* Y3Au3Al8 (C2/m): r2SCAN meta-GGA volume 19 Å³ per atom
* Ba3Ac2PuN6 (C2/m): r2SCAN meta-GGA volume 20 Å³ per atom
* MoPt3Si4 (Pnma): r2SCAN meta-GGA volume 15 Å³ per atom [experimental value: volume 14.63 Å³/atom (297 K, diffraction)]
* Cs4KBr5 (I4/mmm): r²SCAN+rVV10 volume 45 Å³ per atom